{"compound": "HfW3Mo2N6", "space_group": "C2/m", "method": "DFT (PBE)", "ΔE_f [eV/atom]": -0.48}
{"compound": "Al3As2Sb", "space_group": "P3m1", "method": "DFT (PBEsol)", "calculated band gap E_g [eV]": 0.50}
{"compound": "PbSi4C5", "space_group": "R3m", "method": "PET-OMat-S (machine-learned potential)", "remark": "without LO-TO splitting", "ω_max(Γ) [1/cm]": 909}
{"compound": "ordered InP0.5As0.5", "space_group": "P3m1", "system": "-1.5% uniaxial strain along [0001], other dimensions held", "method": "GFN1-xTB (tight binding)", "min. optical phonon freq. at Γ (imag. as negative) [1/cm]": 26.53}
{"compound": "CuCrS2", "space_group": "R-3m", "system": "-2% uniaxial strain along [0001]", "method": "DFT (PBEsol)", "V/N [A^3/atom]": 17.6, "observed": "unstrained CuCrS2 (R3m): volume = 16.35 Å³/atom (300 K, diffraction)"}
{"compound": "cubic KBH4", "space_group": "F-43m", "system": "+2% uniaxial strain along [110]", "method": "WC", "remark": "doubtful", "effective mass of electrons [m_0]": 0.66}
{"compound": "BaHf2O6Sn", "space_group": "Pmm2", "method": "GLLB-SC", "remark": "doubtful", "hole eff. mass (directional harmonic avg.) [m_0]": 2.201}
{"compound": "InGa2P3", "space_group": "P3m1", "method": "GFN1-xTB (tight binding)", "V/N [A^3/atom]": 23.4}